Calculated properties

rutile-type zirconia (space group P4₂/mnm, tetragonal) by GGA-PBE => lattice constant a 4.903 Å, lattice constant c 3.266 Å, density 5.212 g/cm³, mean distance to the nearest neighbour 2.117 Å, shortest distance from O to its first shell of neighbours 2.117 Å, longest distance from O to its first shell of neighbours 2.120 Å [expt.: ZrO2 (baddeleyite, P21/c): density = 5.89 g/cm³ (specific gravity)]
aluminum chloride (AlCl₃) (space group C2/m, monoclinic), (001) biaxial strain, ε = -0.75% by PBE+D3(BJ) => lattice constant a 5.899 Å, lattice constant b 10.21 Å, lattice constant c 6.198 Å, density 2.495 g/cm³, mean distance to the nearest neighbour 2.327 Å, shortest distance from Cl to its first shell of neighbours 2.326 Å [expt.: AlCl3 (C2/m): a = 5.914, b = 10.234, c = 6.148 Å (diffraction structure refinement, on the paper's own axes); unstrained AlCl3 (D015, C2/m): density = 2.44 g/cm³]
NaBa3N (space group P63/mmc) by r²SCAN => lattice constant a 8.515 Å, lattice constant c 6.930 Å, density 3.427 g/cm³, mean distance to the nearest neighbour 3.031 Å, shortest distance from Na to its first shell of neighbours 4.273 Å, longest distance from Na to its first shell of neighbours 4.467 Å [expt.: a = 8.441, c = 6.982 Å (hexagonal antiperovskite)]
ordered W₀.₅Mo₁.₅N (space group Cm, monoclinic), (001) biaxial strain, ε = -3% by r²SCAN => lattice constant a 8.865 Å, lattice constant b 4.117 Å, lattice constant c 8.589 Å, density 11.67 g/cm³, mean distance to the nearest neighbour 2.092 Å, shortest distance from Mo to its first shell of neighbours 2.074 Å
SrNi2As2 (space group I4/mmm) by GGA-PBE => lattice constant a 4.158 Å, lattice constant c 10.65 Å, density 6.401 g/cm³, mean distance to the nearest neighbour 2.564 Å, shortest distance from Ni to its first shell of neighbours 2.380 Å, longest distance from Ni to its first shell of neighbours 2.380 Å [expt.: a = 4.137, c = 10.188 Å (ThCr2Si2-type tetragonal, single crystal, 124 K, single-crystal x-ray diffraction)]
Ta4NiC3 (space group P63/mmc) by GGA-PBE => lattice constant a 3.131 Å, lattice constant c 23.35 Å
O3-sodium chromite (space group R3̄m, rhombohedral), under uniaxial strain of -1% in the [11̄00] direction by GGA-PBEsol (remark: not the ground state) => lattice constant a 2.965 Å, lattice constant c 15.81 Å, density 4.399 g/cm³, mean distance to the nearest neighbour 2.084 Å, shortest distance from Cr to its first shell of neighbours 1.997 Å, longest distance from Cr to its first shell of neighbours 2.006 Å [expt.: unstrained NaCrO2 (O3, R-3m): a = 2.96, c = 15.94 Å]
MoSn₂S₂Se₄ (space group P3̄m1, trigonal), under 4.5 GPa by rev-vdW-DF2 => lattice constant a 3.591 Å, lattice constant c 16.92 Å, density 6.270 g/cm³, mean distance to the nearest neighbour 2.592 Å, shortest distance from Sn to its first shell of neighbours 2.565 Å, longest distance from Sn to its first shell of neighbours 2.660 Å
GeSc₂SeTe₃ (space group Imm2, orthorhombic), under 1 GPa by r²SCAN => lattice constant a 5.749 Å, lattice constant b 5.778 Å, lattice constant c 11.56 Å, density 5.399 g/cm³, mean distance to the nearest neighbour 2.809 Å, shortest distance from Se to its first shell of neighbours 2.679 Å
MgZn₂O₃ (space group Cmc2₁, orthorhombic), (001) biaxial strain, ε = -3% by GGA-PBE => lattice constant a 3.198 Å, lattice constant b 16.53 Å, lattice constant c 5.408 Å, density 4.718 g/cm³, mean distance to the nearest neighbour 1.970 Å, shortest distance from Mg to its first shell of neighbours 1.961 Å
Nb₂CoAlS₂ (space group Pm, monoclinic), under uniaxial strain of -1% in the [100] direction by GGA-PBE => lattice constant a 4.977 Å, lattice constant b 3.360 Å, lattice constant c 5.914 Å, density 6.091 g/cm³, mean distance to the nearest neighbour 2.348 Å, shortest distance from Nb to its first shell of neighbours 2.455 Å
Cr₃Fe₃Sn₂ (space group P6̄m2, hexagonal), under uniaxial strain of -2% in the [0001] direction by GGA-PBE => lattice constant a 5.533 Å, lattice constant c 4.261 Å, density 8.245 g/cm³, mean distance to the nearest neighbour 2.479 Å, shortest distance from Sn to its first shell of neighbours 2.772 Å, longest distance from Sn to its first shell of neighbours 2.831 Å
ordered Sc₀.₇₅Al₀.₂₅N (space group R3̄m, rhombohedral), under uniaxial strain of -1.6% in the [0001] direction by GGA-PBEsol => lattice constant a 3.109 Å, lattice constant c 59.45 Å, density 4.362 g/cm³, mean distance to the nearest neighbour 2.169 Å, shortest distance from Al to its first shell of neighbours 2.107 Å, longest distance from Al to its first shell of neighbours 2.110 Å
ordered Si₀.₃₇₅Ge₀.₆₂₅ (space group Pm, monoclinic) by GGA-PBEsol => lattice constant a 6.819 Å, lattice constant b 3.948 Å, lattice constant c 12.94 Å, density 4.265 g/cm³, mean distance to the nearest neighbour 2.401 Å, β of the conventional cell 90.02 °
MgCd3Zn3Se7 (space group R3m), +1.5% biaxial strain in the (0001) plane by GGA-PBEsol => lattice constant a 4.204 Å, lattice constant c 70.85 Å, density 5.101 g/cm³, mean distance to the nearest neighbour 2.514 Å, shortest distance from Cd to its first shell of neighbours 2.612 Å, longest distance from Cd to its first shell of neighbours 2.634 Å
alpha-manganese arsenide (space group P6₃/mmc, hexagonal) by GGA-PBE => lattice constant a 3.668 Å, lattice constant c 5.504 Å, density 6.724 g/cm³, mean distance to the nearest neighbour 2.526 Å [expt.: a = 3.724, c = 5.706 Å (α, NiAs type), density = 6.3 g/cm³]
ordered Hf₀.₂₅Zr₀.₇₅C (space group Pm3̄m, cubic), under uniaxial strain of -2% in the [111] direction by r²SCAN => lattice constant a 4.676 Å, density 8.129 g/cm³, mean distance to the nearest neighbour 2.338 Å, shortest distance from Hf to its first shell of neighbours 2.338 Å, longest distance from Hf to its first shell of neighbours 2.338 Å, mean transverse strain 0.433 %
ordered InP₀.₅As₀.₅ (space group P3m1, trigonal) by GGA-PBE => lattice constant a 4.285 Å, lattice constant c 7.045 Å, density 4.973 g/cm³, mean distance to the nearest neighbour 2.610 Å
dicobalt germanide (Co₂Ge) (space group Pnma, orthorhombic), under uniaxial strain of -2.25% in the [100] direction by GGA-PBE => lattice constant a 4.924 Å, lattice constant b 3.856 Å, lattice constant c 7.258 Å, density 9.181 g/cm³, mean distance to the nearest neighbour 2.377 Å, shortest distance from Co to its first shell of neighbours 2.361 Å [expt.: Co2Ge (orthorhombic Co2Si-type, Pnma): a = 5.02, b = 3.82, c = 7.26 Å (XRD, on the paper's own axes); unstrained Co2Ge (hexagonal, P63/mmc): density = 8.91 g/cm³ (theoretical)]
ordered RbCl₀.₆Br₀.₄ (space group Immm, orthorhombic), (001) biaxial strain, ε = -0.5% by GGA-PBEsol => lattice constant a 4.670 Å, lattice constant b 6.637 Å, lattice constant c 23.66 Å, density 3.140 g/cm³, mean distance to the nearest neighbour 3.281 Å, shortest distance from Rb to its first shell of neighbours 3.259 Å
Mg₂SnSiO₆ (space group R3, rhombohedral), under uniaxial strain of -1.5% in the [0001] direction by GGA-PBEsol => lattice constant a 5.055 Å, lattice constant c 13.42 Å, density 4.887 g/cm³, mean distance to the nearest neighbour 1.879 Å, shortest distance from Sn to its first shell of neighbours 2.021 Å, longest distance from Sn to its first shell of neighbours 2.128 Å
HfZr₂TiO₈ (space group Cmm2, orthorhombic), (001) biaxial strain, ε = -4.5% by r²SCAN => lattice constant a 6.458 Å, lattice constant b 6.469 Å, lattice constant c 6.572 Å, density 6.494 g/cm³, mean distance to the nearest neighbour 1.974 Å, shortest distance from O to its first shell of neighbours 1.914 Å
PbSi₂Ge₃ (space group C222, orthorhombic), (010) biaxial strain, ε = -1.5% by GGA-PBE => lattice constant a 5.751 Å, lattice constant b 17.74 Å, lattice constant c 5.802 Å, density 5.401 g/cm³, mean distance to the nearest neighbour 2.480 Å, shortest distance from Pb to its first shell of neighbours 2.680 Å
ordered W₀.₅Mo₀.₅Se₂ (space group P6̄m2, hexagonal), (0001) biaxial strain, ε = +0.8% by PBE+D3(BJ) => lattice constant a 3.306 Å, lattice constant c 12.72 Å, density 8.219 g/cm³, mean distance to the nearest neighbour 2.537 Å, shortest distance from W to its first shell of neighbours 2.541 Å, longest distance from W to its first shell of neighbours 2.541 Å